DFT results

We ran AM05 on orthorhombic CuNi3 (space group Pmmm) and found that its average volume per atom is 10.6 Å^3/atom.
We ran GGA-PBE on KScHf2O6 (space group P4/mmm) and found that its formation energy from the elements is -2.98 eV atom⁻¹.
We ran revTPSS on CdHg4S5 (space group I-4m2) (+4.5% uniaxial strain along [110]) and found that its calculated VBM–CBM gap is 0.00 eV.
We ran LDA on tetragonal SnCdCa2F8 (space group P4mm) and found that its harmonic average of the effective mass of holes over crystal directions is 3.323 m_0.
We ran r²SCAN on monoclinic SiSn (space group Cm) (uniaxial [010] strain of +0.75%) and found that its average volume per atom is 27.0 Å^3/atom.
We ran GGA-PBEsol on trigonal Ti2TaC2N (space group P-3m1) and found that its ρ_0λ along c is 8.894 10⁻¹⁶ Ω m².
When tetragonal TaAlSn2O6 (space group P4/mmm) is calculated with GGA-PBE, the average volume per atom is 12.4 Å^3/atom.
We ran GGA-PBE on tetragonal strontium titanium oxide and found that its lowest optical-branch frequency at the BZ center (negative for an imaginary mode) is -132.3 cm^-1, its ⟨ε_∞⟩ is 6.350 and its directionally averaged long-wavelength refractive index is 2.520. When SrTiO3 (Pm-3m) is measured, the electronic permittivity is 6.1 (from refractive index squared). When SrTiO3 (cubic perovskite, Pm-3m) is measured, the refractive index is 2.38 (at 633 nm, 298 K).
When rhombohedral BiLiO2 (space group R-3m) is calculated with SevenNet-0 (machine-learned potential), the formation energy from the elements is -1.36 eV atom⁻¹.
When Mo (space group Fm-3m) is calculated with SevenNet-l3i5 (machine-learned potential), the average volume per atom is 16.1 Å^3/atom. In the lab, Mo (Im-3m) shows a volume of 15.59 Å³/atom (diffraction).
We ran rev-vdW-DF2 on GeBi2Sb2S7 (space group P-3m1) and found that its formation energy from the elements is -0.40 eV atom⁻¹.
When monoclinic NbHfSi2O8 (space group P2) (uniaxial [100] strain of -1.2%) is calculated with PET-OMAD-S (machine-learned potential), the E(ε) − E(0) is 0.790 meV/atom and the σ (uniaxial, tension positive) is -1.966 GPa.
When tetragonal Hg2STe (space group P4/nmm) (at 3 GPa) is calculated with GGA-PBEsol, the electronic density of states near the Fermi level (within about 0.2 eV) is 0.463 states/eV per atom.
We ran HSE06@PBE on a nanosheet of hafnium disulphide and found that its calculated VBM–CBM gap is 2.25 eV.
When monoclinic NbTaScYO8 (space group P2) is calculated with r²SCAN, the average volume per atom is 12.2 Å^3/atom.
We ran r²SCAN on orthorhombic WNbCN (space group Pmma) (-4.5% biaxial strain parallel to (001)) and found that its average volume per atom is 9.9 Å^3/atom.